| Formula | Space group | System | Method | Remark | Result | lab value |
|---|---|---|---|---|---|---|
| NbW2Mo | C2/m | C2/m order with 44% unlike pairs | SCAN | doubtful: it includes the strain energy of another functional's geometry | E − E(P2/m ordering) -0.385 meV per atom | - |
| trigonal ZnHgCdSe3 | P3m1 | - | PET-MAD-S 1.6 (machine-learned potential) | - | isotropic shear modulus μ (Hill approximation) 17.70 GPa; Young's modulus E in the Hill approximation 47.58 GPa; elastic modulus C11 76.01 GPa; elastic modulus C12 37.26 GPa; elastic modulus C13 34.90 GPa; elastic modulus C33 92.82 GPa | - |
| CdSnN2 | P-4m2 | on the lattice of ZnSnN2 | HSEsol | - | theoretical band gap 0.6 eV | - |
| rhombohedral ordered Cd0.5Zn0.5O | R3m | - | PBE+D4 | without LO-TO splitting | highest-frequency Γ mode without LO–TO splitting 532 cm^-1 | - |
| monoclinic ZrHf2Ta3Sb2 | Pm | - | DFT-PBE | - | density ρ 12.74 g/cm³; nearest-neighbor distance averaged over all atoms 2.782 Å; cell length a 5.427 Å; unit-cell parameter b 5.431 Å; c-axis lattice parameter 5.461 Å; interaxial angle β in the conventional cell 91.73 degrees | - |
| orthorhombic ordered Mg0.25Zn0.75O | Pmm2 | ε_biax = -3% in the (001) plane, all other strains zero | DFT-PBEsol | - | strain energy per atom 21.44 meV per atom; avg. in-plane stress (+ = tension) -9.942 GPa | - |
| Ti4Pd7Ge6 | Im-3m | - | DFT-PBE | doubtful: it includes the strain energy of another functional's geometry | ΔHf -0.5 eV atom⁻¹ | - |
| GaIn2Sb3S9 | - | free-standing 2D crystal | DFT (LDA) | - | electron effective mass m* 0.18 m_0 | - |
| tetragonal ordered Sn0.25Si0.75 | P-4m2 | +1.2% shear deformation between [001] and [100] | DFT-PBEsol | - | nearest-neighbor distance averaged over all atoms 2.428 Å; minimum first-shell coordination distance d_min of Si 2.385 Å; maximum first-shell Si–neighbour separation r_max 2.560 Å | - |
| zinc-blende lithium fluoride | - | - | GW (G₀W₀@PBE) | - | theoretical smallest direct gap 12.22 eV | LiF (Fm-3m): band gap = 13.6 eV (direct, at zone centre) |
| monoclinic SnGe2O6 | C2 | ε_biax = +2.4% in the (001) plane, all other strains zero | DFT-PBE | - | theoretical smallest direct gap 2.558 eV | - |
| orthorhombic Mo2WTa3 | Amm2 | under uniaxial strain of -0.75% in the [010] direction | DFT-PBEsol | - | electronic DOS in a window of about ±0.2 eV centered on the Fermi energy 0.664 states/eV per atom; strain energy per atom 0.676 meV per atom; tension-positive uniaxial stress -1.627 GPa | - |
| trigonal Ta2WNbSe8 | P3m1 | P = 6 GPa | revPBE | - | theoretical band gap 0.0 eV | - |
| Be4I5Br3 | P1 | at 1 GPa | r2SCAN+D3(BJ) | - | mean atomic volume 29 Å³ per atom | - |
| rhombohedral ordered RuGe0.25Si0.75 | R3 | under uniaxial strain of -1.2% in the [0001] direction | DFT (r2SCAN) | - | mean atomic volume 13 Å³ per atom | - |
| cubic BaCa3O | Pm-3m | - | DFT-PBE | - | electronic DOS in a window of about ±0.2 eV centered on the Fermi energy 0.646 states/eV per atom | - |
| ZnSiO3 | Cm | - | PW91+U | - | theoretical band gap 1.4 eV | - |
| ordered In0.75Ga0.25Se0.75S0.25 | - | free-standing 2D crystal, ε_biax = +0.75% in plane | DFT (LDA) | - | theoretical smallest direct gap 1.549 eV | - |
| cubic PtTi | Pm-3m | at the lattice parameters of HfPt | PW91 | - | theoretical band gap 0.0 eV | - |
| 2H-indium arsenide | - | - | DFT-PBEsol | - | bulk modulus B 57 GPa | InAs (F-43m): bulk modulus = 57.9 GPa (from measured elastic constants) |
| orthorhombic boron antimonide | Fmm2 | - | rev-vdW-DF2 | doubtful | unit-cell parameter b 7.689 Å | - |
| orthorhombic RhRu2 | Cmcm | - | DFT-PBEsol | - | electronic DOS in a window of about ±0.2 eV centered on the Fermi energy 0.859 states/eV per atom | - |
| AuCoSn8 | C222 | - | DFT-PBE | doubtful | electronic DOS in a window of about ±0.2 eV centered on the Fermi energy 0.428 states/eV per atom | - |
| trigonal ordered MoS1.75Se0.25 | P3m1 | -4.5% biaxial strain parallel to (0001) | HSE06@PBE | - | theoretical band gap 1.3 eV | - |
| orthorhombic ordered Si0.5Ge0.5O2 | Pmn21 | - | DFT-PBE | - | ΔHf -2.1 eV atom⁻¹ | - |
| monoclinic ZnI2O6 | P21 | -1.5% biaxial strain parallel to (001) | DFT-PBEsol | - | strain energy per atom 1.621 meV per atom; avg. in-plane stress (+ = tension) -1.016 GPa | - |
| hexagonal AlW3C2 | P63/mmc | ε_biax = +2.25% in the (0001) plane, all other strains zero | DFT-PBE | - | electronic DOS in a window of about ±0.4 eV centered on the Fermi energy 0.612 states/eV per atom | - |
| trigonal Al3CuNi | P3m1 | P = 5 GPa | rSCAN | - | electronic DOS in a window of about ±0.2 eV centered on the Fermi energy 0.184 states/eV per atom | - |
| AlB4N5 | R3m | +2% biaxial strain in the (10-10) plane | PET-MAD-S 1.6 (machine-learned potential) | - | strain energy per atom 13.36 meV per atom; avg. in-plane stress (+ = tension) 15.16 GPa | - |
| cubic lead hafnate | Pm-3m | - | DFT-PBE | - | Poisson's ratio (Voigt–Reuss–Hill average) 0.270; longitudinal wave velocity of the polycrystalline aggregate 5.348 km s⁻¹; S-wave velocity of the polycrystalline material 3.000 km s⁻¹; Debye temperature ΘD from the average sound velocity 411.1 K | - |
| Mo2SSe3 | P3m1 | -0.75% biaxial strain in the (0001) plane | PBE+D3(BJ) | - | cell length a 3.221 Å; c-axis lattice parameter 12.60 Å; density ρ 6.763 g/cm³; nearest-neighbor distance averaged over all atoms 2.481 Å; minimum first-shell coordination distance d_min of Mo 2.406 Å; maximum first-shell Mo–neighbour separation r_max 2.526 Å | - |
| orthorhombic AlCuOSe | Pmm2 | - | PBE+D3(BJ) | - | ΔHf -0.7 eV atom⁻¹ | - |